Computed values

Task: estimate the r²SCAN result for Li₂AgF₃ in I4/mmm, No. 139 (remark: doubtful: it includes the strain energy of another functional's geometry).
Answer: ΔH_f -2.29 eV per atom

Task: estimate the r2SCAN+rVV10 result for ZrVSe2Te2 in Pm.
Answer: average volume per atom 25.9 A^3/atom

Q: What does GGA-PBEsol give for Ag₂Se (silver selenide) in Pn3̄m, No. 224?
A: The stiffness matrix element C11 is 44.38 GPa, the stiffness matrix element C12 is 44.49 GPa and the stiffness matrix element C44 is -1.73 GPa.

In experiments on Mg0.25Zn0.75O (alloy, wurtzite, P63mc), the band gap is 3.8 eV (film, 300 K, optical absorption).
Q: What does HSE give for Zn₃MgO₄ in P4̄3m, No. 215 (uniaxial [001] strain of -1.5%)?
A: The theoretical minimum direct band gap is 2.900 eV.

In the lab, SrCl2 (Fm-3m) shows an electronic permittivity of 2.72 (fluorite) and a refractive index of 1.65 (at 589 nm).
Task: estimate the GGA-PBE result for cubic strontium chloride.
Answer: lowest zone-centre optic mode frequency (negative when imaginary) 126.8 cm⁻¹, average electronic part of the relative permittivity 2.881, isotropically averaged refractive index n(λ → ∞) 1.697 and Δn (n_e − n_o) 0.000

Task: estimate the GFN1-xTB (tight binding) result for Co₄GeSi₃ in R3, No. 146 (uniaxial [112̄0] strain of -1%).
Answer: average volume per atom 11.6 A^3/atom

Q: What does PET-OMat-S (machine-learned potential) give for spinel Rh₂MgO₄ (uniaxial [001] strain of -2%)?
A: The elastic strain energy is 1.727 meV per atom and the uniaxial stress (+ tensile, − compressive) is -2.268 GPa.

Q: What does PET-OMat-S (machine-learned potential) give for SnSc₂BaO₆ in R32, No. 155 (pressurized to 16 GPa)?
A: The average volume per atom is 12.5 A^3/atom.